First-principles data

Compound  Symmetry  System  Functional  Remark  Result  observed
LiYSTe  R-3m  -  HSE12  -  elastic stiffness constant C13 32.87 GPa; elastic stiffness constant C33 77.64 GPa; elastic stiffness constant C44 27.49 GPa; Poisson's ratio (Hill) 0.316; longitudinal sound velocity v_l (polycrystalline) 4.267 km/s; aggregate shear-wave velocity V_S 2.212 km/s  -
PbCuAsO4  P-1  -0.75% biaxial strain parallel to (001)  r²SCAN  -  energy difference ΔE with respect to the unstrained lattice 0.523 meV/atom; mean biaxial stress (tension positive) -0.720 GPa  -
Pt3TeSSe4  P3m1  -  MS0  -  density of electronic states g(E) within roughly 0.2 eV on either side of the Fermi level 0.192 states/eV per atom  -
Pd2AgSn  P4/mmm  -  GGA-PBEsol  doubtful  average Fermi velocity 6.835 10⁵ m/s  -
LaMnSbO6  P312  -  B1WC  -  calculated bandgap 3.81 eV  -
ordered Mg0.25Zn0.75S  P-43m  -4.5% biaxial strain parallel to (001)  GW (G₀W₀@r2SCAN)  -  calculated bandgap 3.93 eV  Mg0.25Zn0.75S (alloy, P63mc): band gap 3.95 eV (film, 300 K, optical transmission)
Al2PtIr  Cmmm  -  N12  -  density of electronic states g(E) within roughly 0.2 eV on either side of the Fermi level 0.238 states/eV per atom; average Fermi velocity 9.080 10⁵ m/s  -
ZrSe2Cl2  C2/m  -  r2SCAN+D3(BJ)  -  unit-cell parameter a 6.473 Å; lattice constant b 12.22 Å; c-axis length 6.793 Å; mass per unit volume 4.273 g/cm³; mean nearest-neighbor separation 2.462 Å; conventional-cell β 112.2 °  -